Calculated properties

| Crystal | Space group | Theory | Remark | ΔE$_f$ [eV per atom] | lab value |
|---|---|---|---|---|---|
| Hf$_3$SSe$_3$Te$_2$ | No. 8 | r2SCAN+D3(BJ) | - | -1.4 | - |
| Ru$_3$IrO$_8$ | No. 10 | BLYP | doubtful: it includes the strain energy of another functional's geometry | -1.1 | - |
| MoRuCoPtSi$_8$ | No. 10 | LDA | - | -0.3 | - |
| KLiTa$_2$O$_6$ | No. 5 | PBEsol | - | -2.7 | - |
| yttrium cobaltite (YCoO$_3$) | No. 167 | PBE | - | -2.4 | - |
| rutile titanium dioxide | - | PBEsol | doubtful: it includes the strain energy of another functional's geometry | -3.2 | formation enthalpy = -943.9 kJ/mol (298 K, CODATA review of thermochemical data) |
| Pb$_3$Cd$_2$Te$_5$ | No. 12 | PET-OMAD-S (machine-learned potential) | - | -0.3 | - |
| CsAgO | No. 139 | PBEsol | - | -0.8 | - |
| Zn$_6$Ga$_2$AlBN$_8$ | No. 1 | PBE+D3(BJ) | - | -0.3 | - |
| Ti2NCl | P-6m2 | LDA | doubtful: it includes the strain energy of another functional's geometry | -1.6 | - |
| Sn$_2$Pb$_3$Si$_3$ | No. 6 | LDA | - | 0.3 | - |
| InGaS$_2$ | No. 156 | PBE+D3(BJ) | - | -0.6 | - |